Formula  Symmetry  System  Theory  Remark  Result  observed
RbCrSe2  P-3m1  -  DFT-HSE06  -  calculated maximum bandgap in the neighbourhood of the Fermi energy 1.659 eV; calculated HOMO-LUMO energy gap ΔE_HL 1.659 eV; maximum site-projected spin moment 3.247 μB  -
disilicon dinitride oxide  Cmc2₁  -  GW (G0W0@PBEsol)  -  calculated maximum bandgap in the neighbourhood of the Fermi energy 6.987 eV; calculated HOMO-LUMO energy gap ΔE_HL 6.987 eV  -
CdI2-type SiS2  P-3m1  -  DD-r2SCANH  -  calculated maximum bandgap in the neighbourhood of the Fermi energy 2.611 eV; calculated HOMO-LUMO energy gap ΔE_HL 2.611 eV  -
zinc gallium selenide  P-42m  As_Se defect, 1 in 16  DFT-PBEsol  doubtful  calculated maximum bandgap in the neighbourhood of the Fermi energy 0.503 eV  undoped ZnGa2Se4 (phase not stated): band gap 2.2 eV (298 K, approximate)
Zn₂HgS₃  R3  V_S (q = 0) defect (site 1 of 4), 24-atom cell  mBEEF  -  calculated maximum bandgap in the neighbourhood of the Fermi energy 1.670 eV; calculated HOMO-LUMO energy gap ΔE_HL 1.670 eV  -
In₂LaCsBr₆  R3  -  DFT-HSE06  -  calculated maximum bandgap in the neighbourhood of the Fermi energy 3.511 eV; calculated HOMO-LUMO energy gap ΔE_HL 3.511 eV  -
kutnahorite (MnCaC₂O₆)  -  -  HSEsol  -  calculated maximum bandgap in the neighbourhood of the Fermi energy 5.207 eV; calculated HOMO-LUMO energy gap ΔE_HL 5.207 eV; maximum site-projected spin moment 4.608 μB  -
Ga₃PAs₂  C222  -  PBEsol+D3(BJ)  -  calculated maximum bandgap in the neighbourhood of the Fermi energy 0.873 eV; calculated HOMO-LUMO energy gap ΔE_HL 0.873 eV  -
Al₅In₂Sb₇  Imm2  Ge_Sb defect (site 1 of 4), 1 in 14  DFT-HSE06  -  calculated maximum bandgap in the neighbourhood of the Fermi energy 1.133 eV; calculated HOMO-LUMO energy gap ΔE_HL 0.000 eV  -
WMoS4  R3m  -  r2SCAN+D3(BJ)  -  calculated maximum bandgap in the neighbourhood of the Fermi energy 0.914 eV; calculated HOMO-LUMO energy gap ΔE_HL 0.914 eV  WMoS4 (alloy, P63/mmc): band gap 1.4 eV (photoluminescence at ambient conditions)
calcium peroxide  C2/c  Na_Ca defect, 1 in 18  r2SCANh  -  calculated maximum bandgap in the neighbourhood of the Fermi energy 4.233 eV; calculated HOMO-LUMO energy gap ΔE_HL 0.287 eV; total spin moment per cell 1 μB; maximum site-projected spin moment 0.127 μB  -
benitoite-type BaSi₄O₉  -  Ru_Si defect (4-fold site), 1 in 8  OFR2  doubtful  calculated maximum bandgap in the neighbourhood of the Fermi energy 1.436 eV  -
Sn₂Zn₂Rb₃Cs  Pm  Li_Zn defect, 1 in 8  r2SCANh  -  calculated maximum bandgap in the neighbourhood of the Fermi energy 0.406 eV; total spin moment per cell 1 μB; maximum site-projected spin moment 0.187 μB  -
Zn₃CdMgO₅  Cm  V_O (q = 0) defect (site 5 of 5), 30-atom cell  mTASK  -  calculated maximum bandgap in the neighbourhood of the Fermi energy 2.921 eV; calculated HOMO-LUMO energy gap ΔE_HL 2.921 eV  -
PdCaSeO₆  P312  Hᵢ (q = 0) defect, 27-atom cell  DFT-HSE06  -  calculated maximum bandgap in the neighbourhood of the Fermi energy 2.354 eV; calculated HOMO-LUMO energy gap ΔE_HL 2.354 eV; total spin moment per cell 1 μB; maximum site-projected spin moment 0.602 μB  -
rock-salt CaO  Fm-3m  -  r2SCANh  -  calculated maximum bandgap in the neighbourhood of the Fermi energy 5.081 eV; calculated HOMO-LUMO energy gap ΔE_HL 5.081 eV  band gap 7.09 eV (rock-salt)
strontium peroxide  Cmcm  -  r2SCAN+D3(BJ)  -  calculated maximum bandgap in the neighbourhood of the Fermi energy 3.037 eV; calculated HOMO-LUMO energy gap ΔE_HL 3.037 eV  -
2H-tungsten telluride  -  Ge_Te defect, 1 in 16  rSCAN  -  calculated maximum bandgap in the neighbourhood of the Fermi energy 0.523 eV; calculated HOMO-LUMO energy gap ΔE_HL 0.523 eV  WTe2 (1T'): band gap 0.06 eV (monolayer, film, epitaxial, approximate, spin-orbit gap, STS and ARPES)
monocalcium aluminate  P2₁/m  Fe_Al defect (site 1 of 2), 1 in 8  DFT-HSE06  -  calculated maximum bandgap in the neighbourhood of the Fermi energy 3.881 eV; calculated HOMO-LUMO energy gap ΔE_HL 3.881 eV; total spin moment per cell 5 μB; maximum site-projected spin moment 4.112 μB  -
SnHgCu₂S₄  I-42m  Ge_Hg defect, 1 in 4  DFT-HSE06  -  calculated maximum bandgap in the neighbourhood of the Fermi energy 0.541 eV; calculated HOMO-LUMO energy gap ΔE_HL 0.541 eV  undoped SnHgCu2S4 (I-42m): optical gap 0.9 eV (at an unstated temperature)
Ge₇S₂Te₅  Cm  As_Te defect (site 3 of 5), 1 in 15  DFT-HSE06  -  calculated maximum bandgap in the neighbourhood of the Fermi energy 0.597 eV; calculated HOMO-LUMO energy gap ΔE_HL 0.000 eV  -
Ag3NbSe2Te2  Cmm2  neutral Ag-on-Nb antisite, 32-atom cell  DFT-HSE06  doubtful: the moment doesn't fit the electron count, so bands are partly filled on this k-mesh  calculated maximum bandgap in the neighbourhood of the Fermi energy 1.084 eV; calculated HOMO-LUMO energy gap ΔE_HL 0.000 eV; total spin moment per cell 2.75 μB; maximum site-projected spin moment 0.394 μB  -
KLi2SbSe4  I-42m  Br substituting for Se, 1 in 16  rSCAN  -  calculated maximum bandgap in the neighbourhood of the Fermi energy 0.802 eV; calculated HOMO-LUMO energy gap ΔE_HL 0.346 eV  -
Zn2In2S5  R3m  Cd substituting for Zn (site 1 of 2), 1 in 8  HISS  -  calculated maximum bandgap in the neighbourhood of the Fermi energy 1.266 eV; calculated HOMO-LUMO energy gap ΔE_HL 1.266 eV  undoped Zn2In2S5 (IIIa, R3m): band gap 2.7 eV (300 K, direct, E perpendicular to c, absorption)